How well do first-principles methods describe KSrCO3F (P-6m2)?

### Lattice constant a
| source | value | notes |
|---|---|---|
| measured | 5.26 Å | - |
| DFT-PBE | 5.327 Å | calculated |
| DFT-PBEsol | 5.238 Å | calculated |
| DFT-r2SCAN | 5.252 Å | calculated |

### Band gap
| source | value | notes |
|---|---|---|
| measured | 6.36 eV | optical gap, single crystal, UV transmission cut-off wavelength |
| SCAN | 4.68 eV | calculated |
| PBE+D3(BJ)-ATM | 4.18 eV | calculated |
| DFT-HSE06 | 5.91 eV | calculated |
| DFT-r2SCAN | 4.72 eV | calculated |
| DFT-PBEsol | 4.18 eV | calculated |
| DD-r2SCANH with spin-orbit coupling | 8.74 eV | calculated |
| AM05 | 4.26 eV | calculated |
| PBE0@PBE | 6.62 eV | calculated |
| DFT-PBE | 4.10 eV | calculated |
| DFT (LDA) | 4.07 eV | calculated |
| GW (G0W0 from r2SCAN) | 7.57 eV | calculated |
| HSE06@PBE | 5.95 eV | calculated |
| LAK | 4.22 eV | calculated |
| GW (G0W0 from PBE) | 6.75 eV | calculated |

### Lattice constant c
| source | value | notes |
|---|---|---|
| measured | 4.696 Å | - |
| DFT-r2SCAN | 4.716 Å | calculated |
| DFT-PBE | 4.766 Å | calculated |
| DFT-PBEsol | 4.695 Å | calculated |

### Volume
| source | value | notes |
|---|---|---|
| measured | 16.07 Å³/atom | 293 K, diffraction |
| DFT (LDA) | 14.87 Å³/atom | calculated |
| PET-OMAD-S (machine-learned potential) | 15.89 Å³/atom | calculated |
| DFT-PBEsol | 15.85 Å³/atom | calculated |
| revPBE+D3(BJ) | 16.61 Å³/atom | calculated |
| PET-MAD-S 1.6+D3(BJ) (machine-learned potential) | 15.77 Å³/atom | calculated |
| PET-OMat-S (machine-learned potential) | 16.7 Å³/atom | calculated |
| PET-OMat-S+D3(BJ) (machine-learned potential) | 16.26 Å³/atom | calculated |
| CHGNet 0.3.0 (machine-learned potential) | 16.62 Å³/atom | calculated |
| PET-MAD-S 1.6 (machine-learned potential) | 15.98 Å³/atom | calculated |
| DFT-PBE | 16.73 Å³/atom | calculated |
| WC | 15.9 Å³/atom | calculated |
| AM05 | 16.25 Å³/atom | calculated |
| SevenNet-l3i5+D3(BJ) (machine-learned potential) | 16.27 Å³/atom | calculated |
| DFT-r2SCAN | 16.04 Å³/atom | calculated |